{"compound": "rhombohedral LaScO3", "space_group": "R3c, rhombohedral", "method": "r2SCAN meta-GGA", "crystal density [g cm⁻³]": 5.737, "avg. NN distance r_NN [Å]": 2.141, "cell length a [Å]": 5.769, "cell length c [Å]": 13.97, "average bond length from La to its 6 closest atoms [Å]": 2.541, "average bond length from Sc to its 6 closest atoms [Å]": 2.101, "experimental value": "LaScO3 (perovskite, Pnma): density = 5.786 g/cm³ (from unit-cell volume)"}
{"compound": "trigonal MoAlN2 (11-20) surface", "space_group": "P3m1, trigonal", "system": "9.0 Å thick film", "method": "r2SCAN meta-GGA", "N(E) within ~0.2 eV of E_F [states/eV per atom]": 0.293}
{"compound": "triclinic Re3P4", "space_group": "P-1, triclinic", "method": "HSE06 hybrid DFT", "N(E) within ~0.4 eV of E_F [states/eV per atom]": 0.296}
{"compound": "cubic Sr2OsH6", "space_group": "Fm-3m, cubic", "system": "lanthanum at the strontium position, sublattice concentration 1/8", "method": "r2SCAN meta-GGA", "cell length a [Å]": 7.608, "average nearest-neighbor distance at the 12-coordinate dopant site [Å]": 2.656, "relative change in volume per atom [%]": -0.327}
{"compound": "monoclinic FeCo5B2", "space_group": "P2_1, monoclinic", "method": "r2SCAN meta-GGA", "E_f [eV atom⁻¹]": -0.14}
{"compound": "tetragonal Ca9In4 (101) surface", "space_group": "I4/m, tetragonal", "system": "9.8 Å thick film", "method": "DFT (PBEsol)", "γ_surf [J/m^2]": 0.63}
{"compound": "tetragonal La2Ir3CuP4", "space_group": "P-4m2, tetragonal", "method": "HISS", "N(E) within ~0.4 eV of E_F [states/eV per atom]": 0.314}
{"compound": "orthorhombic NaIO3", "space_group": "Pnma, orthorhombic", "method": "r2SCAN meta-GGA", "E_f [eV atom⁻¹]": -1.00, "experimental value": "formation enthalpy = -481.8 kJ/mol (298.15 K, National Bureau of Standards evaluation of thermochemical measurements)"}
{"compound": "tetragonal BaPdSiGe2 (100) surface", "space_group": "I4mm, tetragonal", "system": "6.8 Å thick film", "method": "r2SCAN meta-GGA", "computed electronic band gap [eV]": 0.00}
{"compound": "trigonal Sn2PtS2Se4", "space_group": "P3m1, trigonal", "system": "bismuth at the sulfur position (next to 3 Pt), sublattice concentration 1/8", "method": "r²SCAN+rVV10", "substitution energy [eV]": 0.64}
{"compound": "η-Mn3N2", "method": "DFT (PBEsol)", "remark": "not the ground state", "mean atomic volume [Å³ per atom]": 9.2}
{"compound": "Hg2Zn2OF6", "space_group": "Fd-3m", "system": "neutral O vacancy, 44-atom cell, from the pure elements", "method": "DFT (PBEsol)", "defect formation energy [eV]": 1.83}
{"compound": "monoclinic HfZr2MoC4 (010) surface", "space_group": "C2/m, monoclinic", "system": "6.4 Å thick film", "method": "HSE06 hybrid DFT", "remark": "doubtful: it includes the strain energy of another functional's geometry", "γ_surf [J/m^2]": 3.10}
{"compound": "Ba4GaFeSe2", "space_group": "Pm", "method": "DFT (PBEsol)", "magnetization M [μ_B/atom]": 0.23}
{"compound": "triclinic Pd9PtAl4", "space_group": "P1, triclinic", "system": "middle dopant pair", "method": "HSE06 hybrid DFT", "N(E) within ~0.4 eV of E_F [states/eV per atom]": 0.263}
{"compound": "Ca2Cu3", "space_group": "P-3m1", "system": "(11-20) surface, 8.2 Å film", "method": "HSE06 hybrid DFT", "work function φ [eV]": 3.26}
{"compound": "orthorhombic Hf6CoPd2 (010) surface", "space_group": "Amm2, orthorhombic", "system": "20.6 Å thick film", "method": "HSEsol", "work function φ [eV]": 4.33}
{"compound": "rhombohedral Sc4CoZnGa2", "space_group": "R-3m, rhombohedral", "system": "neutral zinc antisite on the cobalt site, 32-atom supercell, referenced to the pure elements", "method": "MACE-MPA-0 (machine-learned potential)", "defect formation energy [eV]": -0.18}
{"compound": "tetragonal ordered TiRhNiGa0.5Al0.5", "space_group": "P-4m2, tetragonal", "system": "neutral aluminum antisite on the gallium site, 32 atoms/cell", "method": "DFT (PBEsol)", "N(E) within ~0.4 eV of E_F [states/eV per atom]": 0.849}
{"compound": "tetragonal Ag4CuZn5 (101) surface", "space_group": "P4/mmm, tetragonal", "system": "11.5 Å thick film", "method": "r²SCAN+SOC", "N(E) within ~0.2 eV of E_F [states/eV per atom]": 0.249}
{"compound": "NbRh", "system": "slab cut parallel to the (101) plane, t ≈ 11 Å, outermost Nb atoms replaced with V", "method": "HSE06 hybrid DFT", "magnetization M [μ_B/atom]": 0.43}
{"compound": "cubic LiCu3TiTe4", "space_group": "P-43m, cubic", "method": "WC", "mean atomic volume [Å³ per atom]": 24.2}
{"compound": "La4IrPdTe2", "space_group": "P2/m", "system": "neutral La vacancy (next to 1 Ir, 2 Pd and 3 Te), 32-atom cell, from the pure elements", "method": "DFT (PBEsol)", "defect formation energy [eV]": 3.37}
{"compound": "tetragonal La2Co3CuAs4", "space_group": "P-4m2, tetragonal", "system": "aluminum at the arsenic position (site 2 of 3), 12.5% Al-doped", "method": "r2SCAN meta-GGA", "N(E) within ~0.4 eV of E_F [states/eV per atom]": 0.488, "spin polarisation of the electronic states near the Fermi level [%]": -7.43, "total magnetic moment per cell [μ_B]": 2.724, "largest local spin magnetic moment μ_spin [μ_B]": 1.676}
{"compound": "tetragonal MgAg2GeO4", "space_group": "I-4, tetragonal", "system": "gold at the magnesium position, sublattice concentration 1/4", "method": "AM05", "remark": "doubtful: the moment doesn't fit the electron count, so bands are partly filled on this k-mesh", "total magnetic moment per cell [μ_B]": 0.868, "largest local spin magnetic moment μ_spin [μ_B]": 0.177}
{"compound": "tetragonal AgAl2Te4", "space_group": "P-42m, tetragonal", "method": "HSE03", "N(E) within ~0.4 eV of E_F [states/eV per atom]": 0.384}
{"compound": "orthorhombic ordered Cd0.8Hg0.2S0.8Te0.2 (010) surface", "space_group": "Imm2, orthorhombic", "system": "8.5 Å thick film", "method": "HSE06 hybrid DFT", "CBM depth below vacuum [eV]": 4.13}
{"compound": "trigonal MgZn5S3Te3", "space_group": "P3m1, trigonal", "system": "neutral missing zinc atom (site 4 of 5), 36 atoms/cell", "method": "DFT (PBEsol)", "remark": "doubtful: the moment doesn't fit the electron count, so bands are partly filled on this k-mesh", "total magnetic moment per cell [μ_B]": 0.518, "largest local spin magnetic moment μ_spin [μ_B]": 0.064}
{"compound": "tetragonal NaBiTi2O6", "space_group": "P4mm, tetragonal", "system": "tin at the bismuth position, sublattice concentration 1/4", "method": "DFT (PBEsol)", "total magnetic moment per cell [μ_B]": 1, "largest local spin magnetic moment μ_spin [μ_B]": 0.190}
{"compound": "SnSe2", "space_group": "C2/m", "method": "rev-vdW-DF2", "mean atomic volume [Å³ per atom]": 26.2, "experimental value": "SnSe2 (P-3m1): volume = 25.64 Å³/atom (diffraction)"}
{"compound": "RhPt3", "space_group": "I4/mmm", "system": "(100) surface, 9.7 Å film", "method": "DFT-LDA", "N(E) within ~0.2 eV of E_F [states/eV per atom]": 1.863}
{"compound": "rhombohedral RuIrNi2Al4", "space_group": "R-3m, rhombohedral", "system": "neutral aluminum antisite on the iridium site, 32 atoms/cell", "method": "DFT-LDA", "N(E) within ~0.4 eV of E_F [states/eV per atom]": 0.454}